Compound  Symmetry  System  Functional  Remark  Result  measured
Ac₂ZnMnO₆  C2/m  neutral manganese on the actinium site, 30-atom supercell  DFT (r2SCAN)  -  calculated largest eigenvalue gap in the neighborhood of the Fermi level 1.167 eV; calculated E_LUMO − E_HOMO 1.167 eV  -
Ca₃Zn₂Ge₄  C2/m  (010) face, 6.3 Å thick layer  hybrid DFT (HSE06)  -  near-Fermi-level density of states (DOS, window half-width ≈ 0.2 eV) 0.402 states/eV per atom  -
HfSnS₂Te₂  P3m1  chlorine atom occupying a tellurium lattice site (site 4 of 4), site fraction 1/12  r2SCAN+D3(BJ)+SOC  -  near-Fermi-level density of states (DOS, window half-width ≈ 0.4 eV) 0.299 states/eV per atom  -
1T-TiSe₂  -  -  hybrid DFT (HSE06)  -  near-Fermi-level density of states (DOS, window half-width ≈ 0.4 eV) 0.143 states/eV per atom  -
Sc₃RhAl₃Si₂  P-62m  zinc atom occupying an aluminum lattice site, site fraction 1/9  DFT (PBEsol)  -  substitutional energy 0.29 eV  -
A15 Nb₃Au  -  -  BEEF-vdW  -  near-Fermi-level density of states (DOS, window half-width ≈ 0.4 eV) 1.186 states/eV per atom  -
Co5BSi2  I4/mcm  (101) surface, 3.8 Å film  PBEsol+DMFT  -  largest local d moment surviving at long times in the paramagnet 0.688 μ_B; largest instantaneous d-electron local moment 1.535 μ_B; quasiparticle mass renormalization 2.120  -
Ti₁₂PtIn₃  P4/mmm  -  DFT (r2SCAN)  -  a-axis lattice constant 4.120 Å; c 16.45 Å  -
LiC2HO2  P-1  (010) surface, 4.7 Å film  optB88-vdW  -  calculated smallest direct gap 3.043 eV  -
Sc₄RhPd₂In  R-3m  zinc atom occupying a palladium lattice site, site fraction 1/8  DFT (r2SCAN)  -  near-Fermi-level density of states (DOS, window half-width ≈ 0.4 eV) 0.591 states/eV per atom  -
Sr₂SnGe₂  P4/mbm  -  DFT (r2SCAN)  -  near-Fermi-level density of states (DOS, window half-width ≈ 0.4 eV) 0.422 states/eV per atom  -
HfNi₂Si₃  C2/m  neutral carbon interstitial defect, 48-atom supercell  vdW-DF3-opt2  -  near-Fermi-level density of states (DOS, window half-width ≈ 0.4 eV) 0.340 states/eV per atom  -
Ti3Ni4As4  I-42m  P substituting for As (site 2 of 2), 1 in 12  hybrid DFT (HSE06)  -  calculated largest eigenvalue gap in the neighborhood of the Fermi level 1.099 eV; calculated E_LUMO − E_HOMO 1.099 eV  -
AgAlO₂  P6₃/mmc  -  DFT (PBEsol)  -  V/N 11.0 Å3/atom  volume = 11.09 Å³/atom (diffraction)
Ta₂MoVS₈  Pmm2  neutral sulfur vacancy (next to 1 Mo and 2 Ta), pure-element reservoirs, 24-atom supercell  rVV10  -  formation energy 3.14 eV  -
Mg₂Sc₃Hf  P4/mmm  indium atom occupying a magnesium lattice site, site fraction 1/8  r2SCAN+SOC  -  substitutional energy -1.22 eV  -
GdZnAsO  P4/nmm  -  DD-PBE0  -  calculated largest eigenvalue gap in the neighborhood of the Fermi level 1.397 eV; calculated E_LUMO − E_HOMO 1.397 eV; largest local spin magnetic moment μ_spin 6.884 μ_B  -
MgAl3Sc2Cd2  Immm  -  DFT (PBEsol)  -  V/N 18.9 Å3/atom  -
In₄Al₂P₃As₃  P3m1  iron atom occupying an aluminum lattice site (site 1 of 2), site fraction 1/8  DFT (PBEsol)  doubtful: the moment doesn't fit the electron count, so bands are partly filled on this k-mesh  calculated E_LUMO − E_HOMO 0.000 eV  -
Ag₆SnSb  P-6m2  -  hybrid DFT (HSE06)  doubtful: it includes the strain energy of another functional's geometry  alloy formation enthalpy from the P63/mmc parent compounds Ag₃Sn and Ag₃Sb 7.974 meV atom⁻¹  -
CePd₂Al₇In  Cm  -  PET-OMat-S (machine-learned potential)  -  bulk modulus B0 86 GPa  -
TeAsCl  P6₃mc  isolated sheet, 2 layers thick  r2SCAN+rVV10  -  calculated bandgap energy 0.43 eV  -
MnAl₃  P4₂/mnm  (100) face, 12.4 Å thick layer  DFT (PBEsol)  -  surface energy γ 1.88 J/m^2  -
Co  Fm-3m  (110) surface, 11.0 Å film  DFT (PBEsol)  -  near-Fermi-level density of states (DOS, window half-width ≈ 0.2 eV) 1.186 states/eV per atom; spin polarization around the Fermi energy -71.73 %; largest local spin magnetic moment μ_spin 1.819 μ_B  -